DFT results

BaAg2Sb2 (Cmme), strontium-for-barium substitution, 1 in every 6 substituted
functional: rMS-RPBEl
remark: doubtful: it includes the strain energy of another functional's geometry
substitution energy: 0.36 eV

MgHgSe2(010) surface (Cm), 6.4 Å slab
functional: r²SCAN
surface energy: 0.38 J/m²

CrPd14Te (P4/mmm), neutral Pd vacancy (site 1 of 5), 32-atom cell
functional: r²SCAN
mean outward shift of the defect site's first shell of neighbours: -0.051 Å
largest shift of a host atom: 0.077 Å

LaSc2BiO6 (Pmm2), antimony-for-bismuth substitution, 1 in every 4 substituted
functional: r²SCAN
calculated widest gap near the Fermi level: 3.516 eV
calculated gap between filled and empty levels: 3.516 eV

In2GaP2As (Cm)
functional: r²SCAN+D3(BJ)-ATM
calculated widest gap near the Fermi level: 0.912 eV
calculated gap between filled and empty levels: 0.912 eV

B2 CoAl (Pm-3m), manganese-for-aluminum substitution, Mn doping level: 12.5%
functional: PBEsol
density of states within about 0.4 eV of the Fermi level: 0.520 states/eV per atom
spin polarisation near the Fermi level: 37.95 %
net spin moment of the cell: 4.886 μB
largest spin moment on one atom: 2.946 μB

Pb3SnSSe3 (Pmm2)
functional: HSE06
calculated widest gap near the Fermi level: 0.392 eV
calculated gap between filled and empty levels: 0.392 eV

Mg3Ni2In2 (R-3m)
functional: r²SCAN
energy of formation: -0.18 eV per atom

Ga2Al2NP3(11-20) surface (R3m), 5.5 Å slab
functional: HSE06
electron affinity: 4.43 eV

SrAuSbTe3 (P2_1/m)
functional: HSE12
calculated widest gap near the Fermi level: 1.090 eV
calculated gap between filled and empty levels: 1.090 eV

Ag2HgSiSeTe3(010) surface (Cm), 13.1 Å slab
functional: HSE06
electron affinity: 4.32 eV

Mg3La4Y(110) surface (P4/mmm), 5.4 Å slab
functional: HSEsol
work function: 3.24 eV

BaZnO2 (Cmcm)
functional: optB88-vdW
calculated band gap: 2.24 eV

IrGe4 (P3_121), tin-for-germanium substitution (site 2 of 3), 1 in every 24 substituted
functional: r²SCAN
density of states within about 0.4 eV of the Fermi level: 0.209 states/eV per atom

Ta3Nb4Mn (P4/mmm), (110) surface, 6.8 Å film
functional: HISS
remark: doubtful: it includes the strain energy of another functional's geometry
surface energy: 1.81 J/m²

Co3AuSb12 (R-3), neutral cobalt vacancy, 32-atom supercell, elemental reference states
functional: HSE06
remark: doubtful: it includes the strain energy of another functional's geometry
defect formation energy: 1.42 eV

stannite Cu2CdGeSe4, ruthenium-for-copper substitution, Ru doping level: 10%
functional: HSE06
calculated widest gap near the Fermi level: 0.568 eV
calculated gap between filled and empty levels: 0.568 eV
net spin moment of the cell: 3 μB
largest spin moment on one atom: 2.054 μB
experiment: Cu2CdGeSe4 (I-42m): optical gap = 1.2 eV (taken as a direct gap, at 300 K, from a Tauc plot of absorption, on a single crystal)

In3B2PAs4 (Imm2)
functional: PBEsol
energy of formation: 0.15 eV per atom

Co2PtNi8 (C2/m)
functional: PET-OMat-S (machine-learned potential)
energy of formation: -0.03 eV per atom

Cu3Si, (0001) film, about 8 Å thick, with Au for the outermost Cu
functional: HSE06
remark: doubtful
work function: 5.06 eV

Ni2Si (Fm-3m), (111) surface, 9.1 Å film
functional: PBEsol
density of states within about 0.2 eV of the Fermi level: 0.520 states/eV per atom

Hf3BSe3 (P21/m)
functional: PBEsol
density of states within about 0.4 eV of the Fermi level: 0.250 states/eV per atom
shear modulus (Hill average): 61.49 GPa
Young's modulus (Hill average): 148.4 GPa
Poisson's ratio (Hill average): 0.206
longitudinal speed of sound in a polycrystal: 4.154 km/s
transverse speed of sound in a polycrystal: 2.527 km/s

CdHgZn6TeSe7 (Cm)
functional: Stillinger-Weber (force field)
volume: 24.7 Å³ per atom

NaAlSe2(100) surface (I4/mcm), 7.5 Å slab
functional: r²SCAN+D3(BJ)-ATM
electron affinity: 3.19 eV

ScSe2 (P-1)
functional: r²SCAN+D3(BJ)
mean electron mass: 0.46 electron masses

AuNbS3 (P21/m), sheet, 1 layer
functional: TASK
ionization potential: 5.74 eV

W4Ag (I4/m), gold-for-silver substitution, 1 in every 5 substituted
functional: PBEsol
substitution energy: -0.66 eV

In2Al8N8SbAs (P-4)
functional: TPSS
remark: doubtful
hole mass (harmonic mean over directions): 2.039 m_e

Zr3ZnN (Cmcm), neutral Zr vacancy (14-fold site), 30-atom cell, from the pure elements
functional: r²SCAN
defect formation energy: 3.69 eV

Fe4Ir4Mn4Al3Ga (P-43m)
functional: HSE06
remark: doubtful
volume: 14.0 Å³ per atom

ZrNbMo2Cr4C4 (I4mm)
functional: HSE06
energy of formation: 0.12 eV per atom

Ni7GaAs2 (I4/mmm), (100) surface, 3.6 Å film
functional: LDA
remark: doubtful: the cells may differ in a second way, such as a distortion that only some of them made, so their differences needn't come from the stated change
density of states within about 0.2 eV of the Fermi level: 1.018 states/eV per atom